Computed values

We ran PET-OMAD-S (machine-learned potential) on WVSi4 (Cmmm) and found that its formation energy is -0.50 eV/atom. We ran PBE on CdHgZn3Se5 (Imm2) and found that its formation energy is -0.58 eV/atom. We ran PBE on Hf2RuNb2N5 (R3m) (remark: doubtful: it includes the strain energy of another functional's geometry) and found that its formation energy is -0.97 eV/atom. We ran PBEsol+D3(BJ) on In3NPAs (Imm2) (remark: doubtful: it includes the strain energy of another functional's geometry) and found that its formation energy is -0.03 eV/atom. We ran PBE+rVV10L on kesterite-type copper zinc tin sulfide (remark: doubtful: it includes the strain energy of another functional's geometry) and found that its formation energy is -0.51 eV/atom. Experiment gives it a formation enthalpy of -467.6 kJ/mol. When WMo3Se8 (P-6m2) is calculated with rev-vdW-DF2, the formation energy is -0.65 eV/atom. We ran PBEsol on cubic barium ruthenate and found that its formation energy is -1.83 eV/atom. When HfZrCl8 (P2) is calculated with LDA, the formation energy is -2.18 eV/atom. When Au6GaAlCl12 (R-3m) is calculated with SevenNet-l3i5 (machine-learned potential) (remark: doubtful: it relaxed to a cell whose proportions differ from the given one's by over 8%), the formation energy is -0.42 eV/atom. When Sr2LaTaO6 (P4/mmm) is calculated with PBEsol (remark: doubtful: it includes the strain energy of another functional's geometry), the formation energy is -2.91 eV/atom. When Hg2Bi (Fd-3m) is calculated with PET-OMat-S (machine-learned potential), the formation energy is 0.23 eV/atom. When ordered Ge0.875Sn0.125 (Cm) is calculated with PET-OMat-S (machine-learned potential), the formation energy is 0.02 eV/atom. We ran PBEsol on ordered Hf0.5Ti0.5O2 (P4/mmm) and found that its formation energy is -3.23 eV/atom. Measurements on HfTiO4 (orthorhombic alpha-PbO2 type, disordered, Pbcn) find a formation enthalpy of -2034 kJ/mol (powder, 298 K, oxide-melt solution calorimetry with tabulated oxide enthalpies). We ran PET-OMat-S (machine-learned potential) on CoCuAl2 (Fm-3m) and found that its formation energy is -0.37 eV/atom. We ran PET-OMat-S (machine-learned potential) on As2P5I3 (Cm) (remark: doubtful: it includes the strain energy of another functional's geometry) and found that its formation energy is 0.09 eV/atom. When SrAl2ZrO6 (R32) is calculated with PBEsol (remark: doubtful: it includes the strain energy of another functional's geometry), the formation energy is -3.09 eV/atom. When KMgBi (P4/nmm) is calculated with r2SCAN, the formation energy is -0.63 eV/atom. We ran PBE+U on Ba2LuMn4O8 (Cmmm) and found that its formation energy is -2.54 eV/atom. When Sn2Mo2N5F5 (Pm) is calculated with RPBE (remark: doubtful: it includes the strain energy of another functional's geometry), the formation energy is -0.90 eV/atom. When ordered Sn0.5Ge0.5O2 (I4_1/a) is calculated with PBEsol (remark: doubtful: it includes the strain energy of another functional's geometry), the formation energy is -1.67 eV/atom. We ran LDA on AlBNAs (P-6m2) and found that its formation energy is -0.28 eV/atom. We ran r2SCAN on HfSiC2 (P3m1) (remark: doubtful: it includes the strain energy of another functional's geometry) and found that its formation energy is -0.25 eV/atom. We ran SevenNet-0 (machine-learned potential) on NiCuAl (P3m1) and found that its formation energy is -0.22 eV/atom. When Ba3La2Bi3 (P-4m2) is calculated with PBEsol (remark: doubtful: it includes the strain energy of another functional's geometry), the formation energy is -0.59 eV/atom.